Simulation summary

the Li₂Sc₄HfV₂N₈(100) surface (#7) was studied in r²SCAN, where its surface energy σ equals 0.4 J m⁻².
Y₂Cr₂S₅ (#13) was studied in r²SCAN+rVV10, where its volume per atom equals 20 A^3/atom.
Within r²SCAN+U, CuNiO₂ (#63) is found to have a total magnetic moment per atom of 0.0 μB/atom.
NbPd₃Te₃ (#11) was studied in r²SCAN+rVV10, where its volume per atom equals 22 A^3/atom.
Within r²SCAN+U, DyNiPtO₄ (#1) (remark: 4f moments left out) is found to have a total magnetic moment per atom of 0.0 μB/atom.
K2NiF4-type Ca2GeO4 (I4/mmm) was studied in r²SCAN, where its K_0 equals 155 GPa.
Within r²SCAN+U, Ca₂Fe₂O₅ (#164) is found to have a volume per atom of 13 A^3/atom. In experiments on Ca2Fe2O5 (Pnma), the volume is 12.46 Å³/atom (300 K, diffraction).
vacancy-ordered double perovskite Rb₂ZrI₆ (#225) was studied in r²SCAN+rVV10, where its mass per unit volume equals 4.48 g/cm^3, its E_compound − E_competing phases equals 9 meV per atom and its cohesive energy equals 3.21 eV/atom.